{"formula": "monoclinic BaAcInS4", "sg": "P2_1/m, No. 11", "xc": "r²SCAN+rVV10", "formation energy [eV/atom]": -1.9}
{"formula": "hexagonal neptunium diboride", "sg": "P6/mmm, No. 191", "xc": "r2SCAN", "permittivity at 633 nm (ε1)": 1.0, "permittivity at 633 nm (ε2)": 27}
{"formula": "tetragonal BaMnPF", "sg": "P4/nmm, No. 129", "xc": "r2SCAN", "electron mass (in the ab plane) [m_e]": 2.2, "electron mass (along c) [m_e]": 35}
{"formula": "Ca2ScRuO6", "sg": "P21/c", "xc": "HSE06", "calculated band gap [eV]": 2.2}
{"formula": "Hf2ON2", "sg": "P1", "xc": "r2SCAN", "nearest neighbours (Hf–N) [Å]": 2.07, "nearest neighbours (Hf–O) [Å]": 2.13}
{"formula": "tetragonal Cs2UI2Cl4", "sg": "I4/mmm, No. 139", "xc": "r²SCAN+U", "volume [Å³/atom]": 40}
{"formula": "CeMg2Si2", "sg": "P4/mmm", "lab value": "volume = 20.83 Å³/atom (diffraction)", "xc": "r2SCAN", "volume [Å³/atom]": 21}
{"formula": "triclinic K2NaCdI6", "sg": "P1, No. 1", "xc": "r²SCAN+rVV10", "states at Fermi level with spin-orbit coupling [per eV per atom]": 0.06}